Simulation summary

With PET-OMat-S (machine-learned potential), we obtain for the Ta-Co compound TaCo₃ (space group P6₃/mmc) a cell volume per atom of 12.0 Å³ per atom. Experiment gives TaCo3 (Pm-3m) a volume of 12.36 Å³/atom (diffraction).
Calculations on the Mn-Cu-Sn compound MnCuSn (space group I4mm) (at 8 GPa) with DFT-PBEsol yield a cell volume per atom of 14.5 Å³ per atom.
Calculations on C₂H₅PO₂ (space group P1) (at 4 GPa) with optPBE-vdW yield a cell volume per atom of 8.3 Å³ per atom.
With SevenNet-0 (machine-learned potential), we obtain for Ti₂W₂Co₂NiPt (space group Cmmm) (+0.5% biaxial strain in the (001) plane) a cell volume per atom of 13.7 Å³ per atom.
Calculations on the barium zinc uranium oxide Ba₂ZnUO₆ (space group Fm3̄m) with DFT-PBEsol yield a cell volume per atom of 14.5 Å³ per atom.
With DFT-HSE06, we obtain for the sodium strontium rhodium fluoride NaSrRhF₆ (space group P312) (+1.6% biaxial strain in the (0001) plane) a cell volume per atom of 15.4 Å³ per atom.
Calculations on HfTiMo2N2 (space group Pm) with MACE-MPA-0 (machine-learned potential) yield a cell volume per atom of 12.7 Å³ per atom.
With DFT-r2SCAN, we obtain for K2Ti4O9 (space group C2/m) (+1.2% uniaxial strain along [010]) a cell volume per atom of 13.3 Å³ per atom.
Calculations on the lead cadmium selenide PbCd₂Se₃ (space group P3m1) with DFT-r2SCAN yield a cell volume per atom of 32.1 Å³ per atom.
Calculations on Mg₂Zn₄Se₅Te (space group Cm) (+2% biaxial strain in the (100) plane) with DFT-r2SCAN yield a cell volume per atom of 25.5 Å³ per atom.
With DFT-r2SCAN, we obtain for Sc3Ag3CrSe8 (space group R-3m) a cell volume per atom of 22.6 Å³ per atom.
With PET-OMAD-S (machine-learned potential), we obtain for Nb7Ni6 (space group R-3m) (+1% uniaxial strain along [1-100]) a cell volume per atom of 14.1 Å³ per atom.
With DFT-PBEsol, we obtain for Hf₂AlC MAX phase (space group P6₃/mmc) a cell volume per atom of 16.3 Å³ per atom.
With MS1, we obtain for the manganese aluminum germanide MnAl₂Ge (space group Cmcm) (no spin) (remark: doubtful: it relaxed to a cell whose proportions differ from the given one's by over 8%) a cell volume per atom of 14.2 Å³ per atom.
With DFT-PBEsol, we obtain for MgCu2SiSe4 (space group Pmn21) (+1.5% biaxial strain in the (010) plane) a cell volume per atom of 22.0 Å³ per atom. Experiment gives unstrained MgCu2SiSe4 (Pmn21) a volume of 21.98 Å³/atom (293 K, diffraction).
Calculations on HfZrAg4 (space group Immm) with DFT-PBEsol yield a cell volume per atom of 17.9 Å³ per atom.